We ran DFT-r2SCAN on Pd2Ta3Hg6S6 in No. 150 and found that its ρ is 10.31 g cm⁻³, its energy relative to the most stable decomposition products is 61 meV/atom, its cohesive energy of the solid is 3.74 eV atom⁻¹ and its total density of states (TDOS) at E_F is 0.52 per eV per atom. When Sn2GaNi3 in No. 191 is calculated with DFT-r2SCAN, the G is 57 GPa and the Young's modulus (Y) is 150 GPa. We ran DFT-r2SCAN on Pt12Si5P in No. 123 and found that its formation enthalpy is -0.69 eV atom⁻¹. We ran DFT-r2SCAN on Sn6Cu3Ir8Zr7Sc3Li4Sb4 in No. 3 and found that its ρ is 9.54 g cm⁻³, its energy relative to the most stable decomposition products is 63 meV/atom and its cohesive energy of the solid is 5.28 eV atom⁻¹. When Pr2SiO4Te in No. 57 (start: r²SCAN) is calculated with G0W0 from r2SCAN (remark: 4f levels left out), the smallest direct quasiparticle gap from G0W0 on top of r2SCAN is 3.69 eV and the direct QP gap minus fundamental QP gap (G_0W_0 from r2SCAN) is 0.00 eV. When Pd7Ba6Li16 in No. 225 is calculated with DFT-r2SCAN, the ρ is 4.33 g cm⁻³, the energy relative to the most stable decomposition products is 62 meV/atom, the cohesive energy of the solid is 2.51 eV atom⁻¹ and the total density of states (TDOS) at E_F is 0.55 per eV per atom. We ran r2SCANh on Zn10Ti19O48 in P1 and found that its atomic volume is 11.4 A^3/atom. We ran DFT-r2SCAN on the (104) face of Pd3Ni in No. 129 and found that its E_vac − E_F is 5.05 eV. When L12 Pt3Ag in Pm-3m is calculated with r2SCAN with the RPA's correction, the RPA-corrected average energy of a set of vacancies is 1.25 eV. When α-Bi2O3 in No. 14 is calculated with r2SCAN+U, the bulk modulus K is 55 GPa. Experimentally, it has a bulk modulus of 85.4 GPa (alpha, monoclinic, powder, 300 K, high-pressure synchrotron XRD). When Gd3In5 in Cmcm is calculated with DFT-r2SCAN, the ρ is 8.25 g cm⁻³, the energy relative to the most stable decomposition products is -20 meV/atom, the cohesive energy of the solid is 3.60 eV atom⁻¹ and the total density of states (TDOS) at E_F is 0.54 per eV per atom. We ran a fit to the RPA's screening (on r2SCAN's bands) on Ba4O(O2)3 in I4/mmm and found that its inverse screening radius is 1.37 Å⁻¹. When CuSr6Ba23O30 in No. 1 is calculated with PBE0 (remark: the magnetic order is undecided), the largest site-resolved magnetic moment is 0.66 Bohr magnetons and the saturation magnetisation μ_0M_s is 0.01 T. When ZnCd3Ti4B7 in No. 164 is calculated with DFT-r2SCAN, the ρ is 6.23 g cm⁻³, the energy relative to the most stable decomposition products is 30 meV/atom, the cohesive energy of the solid is 5.23 eV atom⁻¹ and the total density of states (TDOS) at E_F is 0.22 per eV per atom. We ran DFT-r2SCAN on the (01-13) face of HfMgAs2 in No. 156 and found that its surface formation energy is 0.83 J/m2. When Sc5Si6 in No. 65 is calculated with DFT-r2SCAN, the atomic volume is 17.8 A^3/atom. When the (331) surface of Mn2Sc2O7 in Fd-3m is calculated with DFT-r2SCAN (remark: may be polar), the surface formation energy is 1.62 J/m2. When Ti9In3O2 in C2/m is calculated with DFT-r2SCAN, the formation enthalpy is -0.97 eV atom⁻¹. We ran r2SCAN+rVV10 on the (011) surface of RbNaTeO3 in P21/c (against: Si) and found that its semilocal IP is 5.01 eV and its depth of the conduction band minimum below the vacuum level in semilocal DFT is 1.00 eV. We ran MS2 on CaAu4ZnIn in I-4m2 and found that its magnetic moment per atom is 0.00 μB per atom. We ran an optimally tuned hybrid (PBE-based) on PbCu2SiS4 in P3121 and found that its tuned short-range exact-exchange mixing parameter is 27.2 % and its second central moment of the Wannier function used in the tuning procedure is 0.72 Å². We ran r2SCAN+rVV10 on Laves phase CsBi2 in Fd-3m and found that its formation enthalpy is -0.40 eV atom⁻¹. When BeBaGeO4 in No. 159 is calculated with DFT-r2SCAN, the magnetic moment per atom is 0.00 μB per atom. When Sn5AlCd5Ag12GdTe12Se12 in No. 5 is calculated with r2SCAN+rVV10 (remark: the magnetic order is undecided), the largest site-resolved magnetic moment is 6.98 Bohr magnetons, the saturation magnetisation μ_0M_s is 0.06 T and the min(E_non-FM) − E_FM is 0.0 meV per magnetic atom.